* β-Cs3Sb2Cl9: r2SCAN+rVV10 minimum optical phonon frequency at q = 0 24 1/cm, highest phonon frequency at Γ with the non-analytical term correction 305 1/cm
* SrSn2Br6 [C2/m]: G0W0@r2SCAN (with r2SCAN's spin-orbit coupling added) calculated spin-orbit-corrected G0W0 minimum direct gap 4.39 eV, lowest direct bandgap relative to the fundamental bandgap (one-shot GW with spin-orbit interaction) 0.15 eV
* Sn2As2Te5 [P-3m1], (0001) surface: band alignment in G0W0 (on r2SCAN's bands) E_vac − E_VBM (G0W0, lowest-energy surface) 5.05 eV, EA (G0W0) 4.73 eV
* BaSr2Ag [Pnma], neutral Sr vacancy: r²SCAN net magnetic moment of the vacancy supercell relative to the pristine supercell -4.03 μ_B
* K2Ta4O11 [R-3c], Vac_O defect: the study of a defect (r2SCAN, against HSE06's band edges) oxygen vacancy formation energy (oxygen-poor limit, EF at midgap) -1.61 eV
* Mn3Pd5Sn2 [R-3m]: r²SCAN site magnetic moment (max.) 4.20 μ_B, Js 0.00 T, modulus of the electron spin polarization P(EF) 0.00 %, energy advantage of parallel spin alignment over the best alternative arrangement -28 meV per magnetic atom
* Y2CuTe [Cmcm]: r2SCAN+rVV10 formation energy from the elements -0.88 eV/atom
* ZnMnSi2O6 [C2/c]: r2SCAN+U site magnetic moment (max.) 4.23 μ_B, Js 0.00 T, energy advantage of parallel spin alignment over the best alternative arrangement -1 meV per magnetic atom
* perovskite KZnF3 [Pm-3m]: r²SCAN mean atomic volume 13.3 Å³ per atom; vs lab value: volume = 13.29 Å³/atom (diffraction)
* SbSe2 [C2/m]: r2SCAN+D4 density ρ 5.58 g/cm³, energy above the lowest-energy combination of other phases -1 meV atom⁻¹
* Ca2Al2O5 [Ima2], (310) surface: r2SCAN+rVV10 (remark: may be polar) E_surf 1.84 J/m²
* SrCdGa3 [I-4m2], (112) surface: r²SCAN E_surf 0.77 J/m²
* TaSn2 [Fddd], (011) surface: r²SCAN ΔE_ads of undissociated CH4 at the r²SCAN level -0.14 eV
* Y3Si6N11 [P4bm]: an optimally tuned hybrid (PBE-based, with a spin-orbit correction) calculated difference between the minimum direct gap and the fundamental gap with the optimally tuned hybrid functional 0.02 eV
* Cu19Sn16 [P1], (-111) surface: r²SCAN E_surf 0.87 J/m²
* Ga2AlAsTe3 [Cm]: r2SCAN+rVV10 density ρ 5.21 g/cm³, energy above the lowest-energy combination of other phases 23 meV atom⁻¹, cohesive energy 3.34 eV/atom
* HgAl2S4 [I-4]: derived from HSE06, and from the study of self-trapping (r2SCAN, with the carrier's self-interaction removed), with any spin-orbit correction calculated separation of the self-trapped hole level from the CBM (any SOC correction included in the gap) 1.82 eV
* LiCaAs [Pnma]: HSE calculated smallest direct gap 1.80 eV, calculated SOC-corrected band gap 1.73 eV
* CdSiN2 [Pna21], face: (1 0 0), atoms: as cut: a search for surface states (r2SCAN) calculated part of the energy gap Eg taken up by surface states 1.69 eV, calculated intrusion of filled surface bands into the bulk gap 0.78 eV, calculated extension of empty surface states into the gap from the conduction band edge 0.91 eV
* CsZnInSe3 [Cmcm]: r2SCAN+rVV10 magnetization M 0.00 Bohr magnetons per atom
* V3MoO6 [R3], neutral Va_O defect, O-rich: r2SCAN+U ΔEf 5.79 eV
* Mo2(PO4)(P2O7) [C2], (100) surface: r2SCAN+U IP 6.06 eV
* pure-silica zeolite A (SiO2): r2SCAN0 magnetization M 0.00 Bohr magnetons per atom
* Hg3In2Se5S [R3], (11-20) surface: r2SCAN+rVV10 E_surf 0.37 J/m²